First-principles data

crystal & space group & functional & result & lab value \\
\hline
InNbF5 & Imma & r²SCAN+rVV10 & μ_Nb 0.47 μB & - \\
CrWO4 & Cmmm & r²SCAN+U & μ_Cr 2.47 μB; μ_W 0.49 μB & - \\
L12-ordered Mn3Ir & - & r²SCAN & μ_Ir 0.14 μB & - \\
Sr2CoReO6 & R-3 & r²SCAN+U & μ_Co 2.59 μB; μ_Re -0.41 μB & - \\
pyrochlore Lu2V2O7 & - & r²SCAN+U & μ_V 0.84 μB & ordered moment 0.95 μB (powder, for V, 5 K, SQUID saturation moment per V) \\
C4H14MnN8O6 & P-1 & r²SCAN+rVV10 & μ_Mn 4.17 μB & - \\
L10 NiPt & P4/mmm & r²SCAN & μ_Ni 0.97 μB; μ_Pt 0.40 μB & Ni0.5Pt0.5 (alloy, Fm-3m): ordered moment 0.28 μB (for Ni, magnetic diffuse neutron scattering), ordered moment 0.17 μB (for Pt, magnetic diffuse neutron scattering) \\
MnFe4SiB2 & I4/mcm & r²SCAN & μ_Mn 2.59 μB; μ_Fe 2.22 μB; μ_Si -0.12 μB; μ_B -0.13 μB & - \\
pyrochlore Y2Ir2O7 & - & r²SCAN & μ_Ir 0.50 μB & - \\